compound, space group, system, method, remark, result, measured
InAg3O2, R-3m, -, SevenNet-0 (machine-learned potential), doubtful: it relaxed to a cell whose proportions differ from the given one's by over 8%, bulk modulus B 55 GPa, -
rhombohedral Mg₆S₇Zn, R3̄m, -, PBE, -, ΔEf -1.3 eV atom⁻¹, -
rhombohedral AgAu₄GaLa₂, R3̄m, -, r2SCAN, -, average DOS within approximately ±0.2 eV of the Fermi level 0.471 states/eV per atom, -
tetragonal AlFe₂Mn, I4/mmm, biaxially strained by +1.5% in the (100) plane, PBEsol, -, total magnetic moment per atom 0.0 μB per atom, "unstrained AlFe2Mn (L2_1, Fm-3m): saturation moment per atom 0.395 μB"
ilmenite-type MgGeO3, R-3, at 2.5 GPa, HSE06@PBE, -, calculated bandgap energy 6.0 eV, "MgGeO3 (Pbca) at ambient pressure: optical gap 5.68 eV (polycrystal, 295 K, diffuse reflectance)"
monoclinic ordered W₀.₂₅Mo₀.₇₅, P2/m, -, PBEsol, -, average DOS within approximately ±0.4 eV of the Fermi level 0.611 states/eV per atom, -
orthorhombic ordered GaP₀.₇₅As₀.₂₅, Amm2, -, r2SCAN, -, ΔEf -0.5 eV atom⁻¹, -
GeSiO4, P21, +1% biaxial strain in the (001) plane, PBEsol, -, hole eff. mass (directional harmonic avg.) 2.426 mₑ, -